## bismuth tellurobromide (space group No. 11)
DFT-HSE06 results
calculated least direct gap: 1.77 eV
observed: BiTeBr (P3m1): smallest direct gap 0.59 eV (absorption edge)

## VLi$_{3}$S$_{4}$ (space group No. 215)
r2SCAN+rVV10 results
density: 1.64 g/cm³
energy above competing phases: 33 meV/atom
cohesive energy: 3.99 eV/atom

## LuY2CuS4 (space group P4/mmm)
DFT-r2SCAN results
density: 5.68 g/cm³
energy above competing phases: 234 meV/atom
cohesive energy: 5.36 eV/atom
states at Fermi level: 0.22 per eV per atom

## CrTa$_{4}$B$_{3}$ (space group No. 140)
DFT-r2SCAN results
magnetic moment: 0.0 μB per atom

## LiAl(CN2)2 (space group C2/c)
TASK results
calculated excess of the least direct gap over the band gap in TASK: 0.19 eV

## Na₂CsBP₂ (space group I4/mmm, No. 139)
r2SCAN+rVV10 results
volume: 27 Å³ per atom

## Ta2H (space group C222)
DFT-r2SCAN results
formation energy: -0.1 eV per atom
observed: Ta2H (phase not stated): formation enthalpy -0.113 eV/atom (single crystal, 298 K)

## CeSrN$_{2}$ (space group No. 129)
DFT-HSE06 results
calculated least direct gap: 1.22 eV

## AgRbSiP$_{2}$ (space group No. 69)
DFT-r2SCAN results
calculated band gap: 0.7 eV

## LiV2H6 (space group I4/mmm)
DFT-r2SCAN results
density: 3.14 g/cm³
energy above competing phases: -4 meV/atom
cohesive energy: 3.07 eV/atom
states at Fermi level: 0.19 per eV per atom

## SrLa3Fe4O12 (space group P21/m)
r2SCAN+U results
volume: 12 Å³ per atom

## Ir$_{3}$W$_{3}$Sc$_{2}$ (space group No. 123)
DFT-r2SCAN results
bulk modulus: 221 GPa

## Hg$_{3}$AuAs$_{2}$Cl (space group No. 166)
DFT-HSE06 results
calculated least direct gap: 1.75 eV

## calcite-type VBO3 (space group R-3c)
DFT-r2SCAN results
magnetic moment: 0.4 μB per atom
observed: saturation moment per atom 0.362 μB (single crystal, static magnetisation)

## TeO3 (space group R-3c)
diffusion Monte Carlo on cohesion (with LDA's fixed nodes, against r2SCAN+rVV10) results
correction by diffusion Monte Carlo to the cohesive energy: -0.52 eV per atom

## InRh$_{2}$U (space group No. 139)
DFT-r2SCAN results
volume: 19 Å³ per atom

## B1 lead selenide
r2SCAN+rVV10 results
volume: 29 Å³ per atom
observed: volume 28.71 Å³/atom (diffraction)

## ScTlCs$_{2}$F$_{6}$ (space group No. 87), gap: HSE06, wavelength: 589, thickness: 500
r2SCAN with independent particles and HSE06's gap, where absorption reaches 1 per μm results
remark: by direct transitions alone, 0.27 eV above the indirect gap
photon energy at which absorption reaches 1 per μm: 6.62 eV

## MgGeB$_{2}$O$_{6}$ (space group No. 13)
DFT-r2SCAN results
calculated band gap: 4.2 eV

## CoCsO$_{2}$ (space group No. 19)
r2SCAN+U results
volume: 18 Å³ per atom

## Tl$_{2}$SbF$_{5}$ (space group No. 8)
PBE0 results
calculated band gap: 5.0 eV

## ordered Cs₀.₅RbLi₀.₅WO₄ (space group P-3m1)
DFT-r2SCAN results
magnetic moment: 0.0 μB per atom

## AlSeCl$_{7}$ (space group No. 160)
r2SCAN+rVV10 results
magnetic moment: 0.0 μB per atom

## TlKI$_{2}$ (space group No. 139)
DFT-r2SCAN results
density: 4.17 g/cm³
energy above competing phases: 31 meV/atom
cohesive energy: 2.56 eV/atom